First-principles data

According to PET-OMat-S (machine-learned potential), Sn2Si3Ge2C (Pm) has a longitudinal speed of sound in a polycrystal of 5.062 km/s, a transverse speed of sound in a polycrystal of 2.824 km/s and an elastic Debye temperature of 335.4 K.
According to r2SCAN, LaNiBN(100) (P4/nmm) (3.7-Å-thick slab) has a mean distance to the nearest neighbour of 1.826 Å, a distance between the film's outermost nuclei of 1.877 Å and a shortest distance between two atoms of 1.427 Å.
According to LAK, MgSnN2 (I-42d) has a computed widest gap near the Fermi level of 1.850 eV and a computed gap between filled and empty levels of 1.850 eV. In the lab, MgSnN2 (alloy, Fm-3m) shows a band gap of 2.3 eV.
At the r2SCAN level, Ba2SrCaP2O (Immm) shows a volume of 27.2 Å³/atom.